| crystal | symmetry | case | theory | remark | result | measured |
|---|---|---|---|---|---|---|
| SrCaHgSn | P4/nmm, #129 | - | HSE06 | without spin-orbit coupling | calculated E_g 0.37 eV | - |
| Cu4Pb3Ge | I4/mmm | - | r2SCAN | - | bulk modulus B 59 GPa | - |
| Cu3AlSi2B12 | P42/mmc, #131 | - | r²SCANh | - | calculated E_g 0.00 eV | - |
| YGaH2 | Cmcm, #63 | - | r²SCAN+rVV10 | - | net magnetic moment μ 0.00 Bohr magnetons per atom | - |
| SrMn4Be10As10 | C2/m | - | r2SCAN | - | elastic shear modulus 45 GPa; elastic modulus 114 GPa | - |
| Cs2PbSi | I41/a, #88 | - | HSE06 | - | mean atomic volume 43.5 Å³ per atom | - |
| copper tantalum telluride | P-43m, #215 | temperature: 300 | derived from AMSET without the carriers' screening of phonons (r²SCAN's bands fitted to HSE06's, with spin-orbit coupling), and from the phonons' Boltzmann equation (r²SCAN+rVV10) | - | ZT at optimal n-type doping (T = 300 K, calculated κ_L) 0.20 | - |
| pyrite-type SiP2 | Pa-3 | - | r2SCAN | - | rms Fermi velocity 6.24 10⁵ m/s; a-axis plasma frequency 2.81 eV; ħω_p,b 2.81 eV; ħω_p,c 2.81 eV | - |
| orthorhombic germanium monosulfide(100) surface | Pnma, #62 | - | r2SCAN | - | valence band maximum below the vacuum level 5.09 eV | GeS (orthorhombic (GeS-type, Pnma)): ionisation energy 5.7 eV (photoemission) |
| RuAl3 | I4/mmm, #139 | gap: HSE06 | an index that was given by hand | with an index that was given by hand | mask-induced best-focus difference between two pitches 6.2 nm; absorber thickness for OD = 3 at λ = 193 nm 48 nm; photomask dense-line image contrast 94.9 %; film refractive index at 193 nm 1.91; extinction coefficient k of the film at 193 nm 2.20 | - |
| Mg2AlB6 | P6/mmm | - | r2SCAN | - | mean atomic volume 9.1 Å³ per atom | - |
| Mn3Sb2S6 | Cmc21, #36 | - | derived from Berry phases for the Born charges (r²SCAN+rVV10) | - | average Sb BEC 5.08 e | - |
| Rb2CaSnTe4 | I-42m, #121 | - | r²SCAN+rVV10 | - | net magnetic moment μ 0.00 Bohr magnetons per atom | - |
| Y5Ga2Pb13 | I4/m, #87 | without spin polarization | r2SCAN | - | calculated E_g 0.00 eV | - |
| calcium metavanadate | I4/mmm, #139 | - | HSE06 | - | calculated E_g 2.05 eV | - |
| BaZnF4 | Cmc21 | - | r2SCAN | - | elastic shear modulus 27 GPa; elastic modulus 71 GPa | - |
| MgAl2Ta2O9(11-1) surface | Cc, #9 | - | r2SCAN | - | surface energy 1.54 J/m² | - |
| FeTi2NbO8 | Amm2, #38 | - | r²SCAN+U | - | lowest optical phonon frequency at Γ 75 cm-1 | - |
| Co3AlSi5(051) surface | Imm2, #44 | without spin polarization | r2SCAN | - | surface energy 1.82 J/m² | - |
| Na2VO3 | Cmc21, #36 | - | r²SCAN+U | - | E_f -2.25 eV/atom | - |
| LaPr4Ga | P-3m1, #164 | - | r2SCAN | - | mean atomic volume 34.8 Å³ per atom | - |
| P-phase sodium niobate | Pbcm, #57 | - | r2SCAN | - | r2SCAN high-frequency relative permittivity 4.93 | - |
| Ta5W4B2 | Cmmm, #65 | - | r2SCAN | - | mean atomic volume 14.8 Å³ per atom | - |
| Na2Ni5CoO12 | P2/m | - | r²SCAN+U | - | bulk modulus B 77 GPa | - |
| MgNi | P4/mmm, #123 | - | r2SCAN | - | r2SCAN square-wire resistivity ρ (w = 8 nm, T = 300 K) 10.1 μΩ-cm | - |
| Li12Al3Si4 | I-43d, #220 | - | PBEsol | - | net magnetic moment μ 0.00 Bohr magnetons per atom | - |
| Ti4Sb2O | I4/mmm, #139 | - | r2SCAN | - | mean atomic volume 17.3 Å³ per atom | - |
| Fe6GaTe6 | Fmmm, #69 | - | r2SCAN | - | E_f -0.07 eV/atom | - |
| Be2AlVO6 | P-1, #2 | - | r2SCAN | - | bulk modulus B 189 GPa | - |
| NiRh3Si8 | Pm-3m, #221 | - | r2SCAN | - | CIELAB a* − b* -2.0 | - |
| Sb2OSe2 | C2/m | - | perturbation theory (r²SCAN) | - | ε_inf specified in the AMSET settings 10.0 | - |
| YGeSi | Cmcm | - | rev-vdW-DF2 | - | density ρ 5.09 g/cc; E_hull (compound itself excluded from the hull) 42 meV/atom; density of states at the Fermi level 0.43 per eV per atom | - |